Computed values

| Crystal | Symmetry | System | Functional | Remark | Result | experiment |
|---|---|---|---|---|---|---|
| MnPtSe4 | C2/m | V substituting for Mn, 1 in 6 | rVV10 | not the ground state; doubtful: the moment doesn't fit the electron count, so bands are partly filled on this k-mesh | net spin magnetic moment per cell 16.11 Bohr magnetons; largest on-site spin moment 3.038 Bohr magnetons | - |
| Cu₅Pd₄(110) slab | I4/mmm | 11.3 Å slab | WC | - | near-Fermi-level density of states (DOS, window half-width ≈ 0.2 eV) 0.582 states/eV per atom | - |
| GdNbO4 | C2/c | (110) surface, 9.6 Å film | DFT (PBEsol) | - | calculated energy band gap 2.86 eV | bulk GdNbO4 (monoclinic fergusonite, C2/c): band gap = 4.93 eV (powder, UV-vis diffuse reflectance) |
| PdGeS3 | C2/m | - | r²SCAN+rVV10 | - | calculated largest energy gap near the Fermi level 1.325 eV; calculated occupied-unoccupied gap 1.325 eV | - |